{"formula": "Mn2Sb2O7", "sg": "Fd-3m", "xc": "r2SCAN+rVV10", "remark": "not the ground state", "maximum local spin moment [μB]": 4.466}
{"formula": "KMgH9C2O10", "sg": "#2", "case": "neutral H self-interstitial (H(i)), cell size N_atoms = 46", "xc": "r²SCAN", "remark": "doubtful: differences from other cells or methods may come from unequal k-meshes, smearings or other settings", "maximum local spin moment [μB]": 0.373}
{"formula": "Ho2CF2", "case": "(11-20)-oriented film, approximately 7 Å thick", "xc": "PBEsol", "maximum local spin moment [μB]": 3.773}
{"formula": "LiLa2RuO6", "sg": "#12", "measured": "LiLa2RuO6 (P21/c): ordered moment = 2.2 μB (for Ru, give or take 0.2, by neutron diffraction)", "xc": "TM", "remark": "not the ground state", "maximum local spin moment [μB]": 1.936}
{"formula": "Al2O3", "sg": "Pbcn", "case": "Mo substituting for Al, 6.25% Mo", "xc": "DD-r2SCANH", "remark": "doubtful: differences from other cells or methods may come from unequal k-meshes, smearings or other settings", "maximum local spin moment [μB]": 1.877}
{"formula": "FePtO3", "sg": "#65", "xc": "PBEsol", "maximum local spin moment [μB]": 3.688}
{"formula": "Ba2NiF6", "case": "(0001)-oriented film, thickness ≈ 9 Å, indices referred to the ordered cell, Pb substituted for the outermost Ba", "xc": "TASK", "maximum local spin moment [μB]": 1.752}
{"formula": "Na2CaSnBr6", "sg": "#146", "case": "Hg-on-Na substitution (HgNa) (site 2 of 2), sublattice concentration 1/6", "xc": "r²SCAN", "remark": "doubtful: two programs disagree under PBEsol", "maximum local spin moment [μB]": 0.398}